Simulation summary

rSCAN gives TiFe3N [Pm-3m] (remark: doubtful) a calculated band gap of 0.0 eV.

HSE06@PBE gives the sodium platinum oxide Na2PtO3 [Fddd] (biaxial ε_∥ = -2%, (001) plane) a calculated band gap of 3.1 eV.

PBE predicts that the potassium magnesium antimonide KMgSb [P4/nmm] (biaxial ε_∥ = -2%, (001) plane) has a calculated band gap of 1.2 eV.

HSE06 gives the lanthanum iron scandium oxide La2FeScO6 [P4/mmm] (at 5 GPa) a calculated band gap of 0.0 eV.

PBEsol predicts that TiAgPt2 intermetallic [P4/mmm] (fixed TiAgAl2 cell) has a calculated band gap of 0.0 eV.

HSE06@PBE gives AlB3N4 [Imm2] (at 4.5 GPa) a calculated band gap of 4.6 eV.

HSE06@PBE predicts that the sodium tantalum niobium oxide Na2TaNbO6 [R-3] has a calculated band gap of 4.2 eV.

PBEsol gives TeMoO6 [P4/mbm] (at 10 GPa) a calculated band gap of 0.6 eV.

HSE06 predicts that the barium strontium titanium oxide BaSrTi2O6 [Amm2] (fixed BaSrHf2O6 cell) has a calculated band gap of 3.9 eV. In the lab, Ba0.5Sr0.5TiO3 (alloy, Pm-3m) shows an optical gap of 3.96 eV (film).

HSE06@PBE predicts that Ba2LaTaO6 [Pmm2] has a calculated band gap of 4.5 eV.

GW (G0W0@PBE) predicts that zinc-blende ZnO (shear strain of +5.4% between the [001] and [110] directions) has a calculated band gap of 1.7 eV. In experiments on unstrained ZnO (zinc blende, F-43m), the band gap is 3.27 eV.

HSE06@PBE predicts that orthorhombic SnSe [Pnma] (remark: doubtful) has a calculated band gap of 1.1 eV. When SnSe (Pnma) is measured, the band gap is 0.9 eV (Pnma, indirect).

HSE06 predicts that NbFeSb [F-43m] has a calculated band gap of 1.2 eV. When it is measured, the band gap is 0.41 eV (room-temperature FTIR reflectance).

LDA predicts that GaAlAsSb [P3m1] (biaxial ε_∥ = +2%, (0001) plane) (remark: doubtful: the gap is so narrow that the bands may be crossed or inverted) has a calculated band gap of 0.1 eV.

HSE06 gives the strontium bismuth tantalum oxide Sr2BiTaO6 [Pmm2] (at 8 GPa) a calculated band gap of 2.4 eV.

GW (G0W0@PBE) predicts that α-CsPbI3 [Pm-3m] has a calculated band gap of 2.1 eV.

r2SCAN gives AuCu3-type YSn3 (fixed YIn3 cell) a calculated band gap of 0.0 eV.

WC gives hexagonal CdSe a calculated band gap of 0.5 eV. In the lab, CdSe (P63mc) shows a band gap of 1.74 eV (hexagonal).

PW91 predicts that Ni2AlFe intermetallic [P4/mmm] has a calculated band gap of 0.0 eV.

HSE06@PBE predicts that the magnesium zinc oxide MgZnO2 [P4/mmm] (-4.5% uniaxial strain parallel to [100]) has a calculated band gap of 3.6 eV. In the lab, MgZnO2 (alloy, P63mc) shows a band gap of 4.5 eV (film).

GW (G0W0@PBE) gives A-type La2O3 a calculated band gap of 5.4 eV. As measured, it has a band gap of 5.4 eV (single crystal, optical absorption edge).

WC+SOC predicts that RuO2 [P42/mnm] has a calculated band gap of 0.0 eV. Measurements on it find a band gap of 0 eV (rutile, metallic, no gap).

PBE0@PBE predicts that the tin zinc oxide Sn5ZnO6 [P4mm] has a calculated band gap of 1.6 eV.

PBEsol gives Nb5C2Ge2Sn [R3m] a calculated band gap of 0.0 eV.

LDA gives the scandium aluminum indium nitride Sc3Al2InN6 [P1] (Cm-type ordering) a calculated band gap of 1.1 eV.

r²SCAN+rVV10 predicts that TaAs [I41md] has a calculated band gap of 0.0 eV.

LDA gives the indium aluminum antimonide InAlSb2 [P3m1] (fixed InGaSb2 cell) a calculated band gap of 0.6 eV.

HSE06 predicts that Cd4SSeTe2 [P3m1] (ordered P3m1 structure with 40% unlike-atom pairs) has a calculated band gap of 0.9 eV.

HSE06 gives Sb2S3 [R-3m] (+1.2% biaxial strain in the (0001) plane) a calculated band gap of 0.5 eV. As measured, unstrained Sb2S3 (orthorhombic stibnite, Pnma) has a band gap of 1.7 eV (single crystal, optical absorption).

r²SCAN+rVV10 gives Cr3Co3Ir2 intermetallic [P-6m2] a calculated band gap of 0.0 eV.

PBE gives GaNbTe2 [P-3m1] (on the lattice of ScNbTe2) a calculated band gap of 0.0 eV.

HSE06@PBE predicts that rock-salt RbBr has a calculated band gap of 5.5 eV. Measurements on it find a band gap of 7.4 eV (rocksalt).